DFT (PBE) gives AlCo6InN2 in No. 123 (cell parameters taken from ScCo6InN2) a near-Fermi-level density of states (DOS, window half-width ≈ 0.2 eV) of 0.656 states/eV per atom, an electron spin polarization in an energy window around EF of -26.81 % and a highest spin magnetic moment among all atomic sites of 0.899 μB. SCAN predicts that TiAl in R-3m has a ΔEf of -0.22 eV/atom. As measured, TiAl (P4/mmm) has a formation enthalpy of -75 kJ/mol (298 K). DFT (PBE) gives LaHgGa in P-6m2 an average volume per atom of 25.6 Å3/atom. PBE0 gives B1 CaS a calculated minimum direct energy gap of 5.063 eV. In experiments on CaS (Fm-3m), the smallest direct gap is 5.34 eV (NaCl type, single crystal, 2 K, direct gap at X point). DFT-LDA gives ZrAl2Sn in No. 25 (remark: doubtful) a Fermi-surface average of vF of 4.835 10⁵ m/s. DFT (r2SCAN) predicts that a sheet of HfZrSiGeTe8 (+2% uniaxial strain along a shortest lattice vector) (remark: doubtful) has an ionization potential (IP) of 5.09 eV. GFN1-xTB (tight binding) gives Si8CGe7 in No. 5 (biaxial ε∥ = +1.5%, (001) plane) a calculated E_gap of 0.36 eV. DFT (PBE) predicts that In2GaAl5N8 in P3m1 (+1.6% biaxial strain in the (0001) plane) has an average volume per atom of 12.3 Å3/atom. r2SCAN+D3(BJ) gives Hf2ZrTiSe8 in No. 164 (biaxial ε∥ = +2.4%, (0001) plane) a calculated E_gap of 0.27 eV. PET-MAD-S 1.6 (machine-learned potential) predicts that Nb2TiC3 in No. 164 has a ΔEf of -0.83 eV/atom. DFT (PBE) predicts that ZnS in P63mc (started as P63mc (form 1)) has an average volume per atom of 20.2 Å3/atom. When ZnS (10-layer polytype, P63mc) is measured, the volume is 19.76 Å³/atom (diffraction). DFT (PBE) gives an isolated sheet of ordered Hf0.5Zr0.5Se2 (ε_biax = +3% in plane) a total energy per atom referenced to zero strain of 17.11 meV/atom and an avg. in-plane σ2D (tension > 0) of 2.103 N/m.